First-principles data

Y2CoRuGa (#44) was studied in r2SCAN, where its largest atomic moment equals 1.48 μB, its magnetisation equals 0.18 T, its size of the spin polarisation at Fermi level equals 5 % and its lead of parallel spins over the best other order equals 15 meV per magnetic atom.
Ca3Y5Cu2Zn2 (#123) was studied in r2SCAN, where its largest atomic moment equals 0.58 μB, its magnetisation equals 0.00 T, its size of the spin polarisation at Fermi level equals 0.0 % and its lead of parallel spins over the best other order equals -20 meV per magnetic atom.
Within r2SCAN, α-sodium ferrite (#166) is found to have a largest atomic moment of 3.90 μB, a magnetisation of 0.00 T and a lead of parallel spins over the best other order of -18.3 meV per magnetic atom. In the lab, NaFeO2 (R-3m) shows a saturation moment per atom of 1.25 μB (in a saturating field, pulsed-field magnetization to 25 T). In the lab, NaFeO2 (β, Pna21) shows an ordered moment of 4.2 μB (for Fe, 290 K).
Within r2SCAN, MgNbN2 (#194) is found to have a largest atomic moment of 0.30 μB, a magnetisation of 0.00 T, a size of the spin polarisation at Fermi level of 0.0 % and a lead of parallel spins over the best other order of -6 meV per magnetic atom.